DFT results

compound; space group; case; experiment; functional; remark; result
ZrSe2S; #11; -; -; vdW-DF-cx; -; net spin moment 0.00 μB per atom
Ta2Mo4C3N3; Amm2; -; -; DFT-r2SCAN; -; "theoretical density 10.92 g/cm^3; decomposition energy ΔE_d (compound minus competing phases) 7 meV atom⁻¹; cohesive energy per atom 6.95 eV/atom; Fermi-level density of states 0.13 per eV per atom"
Ti3Al4B4O18; #14; without spin polarization; -; r2SCAN+U; -; mean atomic volume 8.9 Å^3/atom
AlHgSbTe; #25; -; -; HSE06 with spin-orbit coupling; -; "energy gap E_g from the HSE06 hybrid functional with spin–orbit interaction 0.23 eV; VBM spin splitting (HSE06) 67 meV; linear-in-k spin-splitting parameter of the valence band edge from HSE06 3.24 eV Å; Rashba contribution to the spin texture at the valence band edge (HSE06) 74 %; proportion of spin along one axis at the top of the valence band (HSE06 functional) 94 %; overall proportion of VBM spin polarization along one axis from HSE06 90 %"
Ba6SrCa2Al6O18; R-3m; -; -; DFT-r2SCAN; -; "shear modulus 54 GPa; modulus of elasticity 137 GPa"
CdMn5Al4As4Se6; R3m; -; -; DFT-r2SCAN; without scattering by spins; "lattice thermal conductivity along the a axis at 300 K from the Boltzmann transport equation with r2SCAN 9.33 W/(m K); κ_lat,b (300 K, BTE, r2SCAN) 9.33 W/(m K); lattice contribution to the c-axis thermal conductivity at 300 K from Boltzmann transport theory at the r2SCAN level 3.68 W/(m K); directionally averaged lattice thermal conductivity κ_l at 300 K for a monoisotopic composition (Peierls–Boltzmann equation, r2SCAN) 7.53 W/(m K); κ_L along the highest-κ direction at 300 K (r2SCAN, BTE) 9.33 W/(m K)"
YCsO2; #166; -; -; r2SCAN+rVV10; -; net spin moment 0.00 μB per atom
ZrTe3; #11; -; volume = 28.95 Å³/atom (293 K, diffraction); r2SCAN+D4; -; mean atomic volume 29.9 Å^3/atom
PbHg2Te4; I-4; -; -; r2SCAN+rVV10; -; ΔE_f -0.11 eV/atom
PtTe2; R-3m; -; PtTe2 (moncheite, P-3m1): density = 10.16 g/cm³; r2SCAN+rVV10; -; "theoretical density 9.16 g/cm^3; decomposition energy ΔE_d (compound minus competing phases) 25 meV atom⁻¹; cohesive energy per atom 4.07 eV/atom; Fermi-level density of states 0.24 per eV per atom"
CdHfLiB3; #164; -; -; DFT-r2SCAN; -; net spin moment 0.00 μB per atom
PdZn2O3; #115; -; -; DFT-HSE06; -; calculated bandgap energy 1.61 eV
AlFe4Si3; #229; -; -; DFT-r2SCAN; -; incompressibility 263 GPa
Ba2BeTe3; Pnma; -; -; Meep, on r2SCAN with the gap of HSE06; -; efficiency of one zone of a flat lens at a wavelength of 532 nm 73 %
MnInAlS4; I-4; -; -; DFT-r2SCAN; -; ΔE_f -1.04 eV/atom
SrRhGa4Si2; P4/mmm; -; -; DFT-r2SCAN; -; incompressibility 86 GPa
VLiS2; #12; -; -; r2SCAN+rVV10 with independent particles and HSE06's gap; -; "spread of the absorption onset energy E_onset between polarisations 0.30 eV; electronic contribution to the relative permittivity at the independent-particle level 8.70; α(589 nm) 10.28 per μm"
ZnTl2O2; #156; -; -; DFT-HSE06; -; calculated E_g^dir 1.61 eV
Sb2O7Se2(100); #44; -; -; r2SCAN+rVV10; -; surface energy per unit area 0.15 J/m²
BiSbS3; #62; -; -; HSE06+D3; -; mean atomic volume 23.3 Å^3/atom
AuZnAgSiTe4; #82; temperature: 300, bands: hse06, carriers: electrons, doping: 19; -; AMSET without the carriers' screening of phonons (r2SCAN's bands fitted to HSE06's, with spin-orbit coupling); -; "AMSET-predicted Seebeck coefficient α at 300 K for 10¹⁹ cm⁻³ electron doping -125 μV/K; n-type PF_max at 300 K calculated with AMSET 10.3 μW/(cm K²); (S²σ)_max along the best-performing axis (n-type, T = 300 K, AMSET) 11.6 μW/(cm K²); ratio of the maximum n-type power factor along the best axis to the worst-axis power factor at the same carrier concentration (AMSET, 300 K) 1.5; zT_max (n-type, 300 K, assumed κ_lat) 0.18"
ZrTi4C5; R-3m; -; -; DFT-r2SCAN; -; calculated bandgap energy 0.00 eV
InPbCaNaSe4; #15; -; -; DFT-r2SCAN; without LO-TO splitting; highest optical phonon frequency at Γ 224 1/cm
AuBiPbS3; #160; -; -; rev-vdW-DF2; -; net spin moment 0.00 μB per atom
MoK2O2F4; #8; -; -; DFT-HSE06; -; calculated E_g^dir 5.17 eV
In2Ga3O7; R-3m; -; -; DFT-r2SCAN; -; ΔE_f -1.84 eV/atom
MgZrB2O6; #148; -; -; DFT-r2SCAN; -; ΔE_f -3.04 eV/atom
PtHfO4; Imma; -; -; DFT-HSE06; -; calculated bandgap energy 2.74 eV
HgCs2GeSe4; #15; temperature: 300; -; Boltzmann equation in PET-MAD, on a structure that the potential relaxed and DFT didn't; -; mean frequency-normalised phonon linewidth at 300 K from MLIP-based Boltzmann transport 11.19 %
Ti2PdBa6O11; #71; -; -; r2SCAN+rVV10; -; "shear modulus 54 GPa; modulus of elasticity 141 GPa"
Al2SiSe; #122; -; -; r2SCAN+rVV10; -; net spin moment 0.00 μB per atom
pyrochlore Pt2Sm2O7; -; -; -; DFT-HSE06; -; ΔE_f -2.03 eV/atom